Computed values

With DFT (PBEsol), we obtain for SrPt2O6 in P-31m an elastic constant C33 of 93.08 GPa, an elastic constant C44 of 36.71 GPa, a Poisson's ratio (Hill average) of 0.337, a longitudinal speed of sound in a polycrystal of 4.387 km/s, a transverse speed of sound in a polycrystal of 2.175 km/s and an elastic Debye temperature of 301.7 K.

With AM05, we obtain for Hf3Ta2Co2 in C2/m a density of states within about 0.2 eV of the Fermi level of 0.828 states/eV per atom.

Calculations on C2H6N10S2 in P-1 ((001) plane strained biaxially by -1%) with r²SCAN+D3(BJ) yield a volume of 10.3 Å³/atom.

With hybrid DFT (HSE06), we obtain for Ta4ReWMnCu in Pmm2 a density of states within about 0.4 eV of the Fermi level of 0.399 states/eV per atom.

Calculations on MgZn6Te7 in R3m with hybrid DFT (HSE06) (remark: doubtful: the k-mesh, or the interpolation on it, may be too coarse) yield a theoretical smallest direct gap of 2.262 eV.

With DFT (r2SCAN), we obtain for orthorhombic-I ZrO2 ((001) plane strained biaxially by -1.6%) a volume of 11.1 Å³/atom. When unstrained ZrO2 (P21/c) is measured, the volume is 11.70 Å³/atom (diffraction).

With BEEF-vdW, we obtain for BaSrMg5Cd5 in Pmmm a density of states within about 0.4 eV of the Fermi level of 0.524 states/eV per atom.

Calculations on FePt3Pd12 in P4/mmm (at 2.5 GPa) with MACE-MPA-0 (machine-learned potential) yield a volume of 15.0 Å³/atom.

Calculations on Mn2AlAu in P4/mmm with DFT (r2SCAN) yield a density of states within about 0.2 eV of the Fermi level of 0.698 states/eV per atom, a mean Fermi velocity of 3.405 10⁵ m/s, a spin polarisation near the Fermi level of -39.89 % and a largest spin moment on one atom of 3.449 μB.

Calculations on Cu2InMnSe4 in I-42m with DFT (r2SCAN) yield a formation energy of -0.57 eV/atom.

Calculations on SnBi4S7 in Cm (-1.5% uniaxial strain along [100]) with hybrid DFT (HSE06) yield a volume of 26.4 Å³/atom.

With DFT (PBEsol), we obtain for HfZr2TiN4 in Pmm2 a theoretical band gap of 0.00 eV.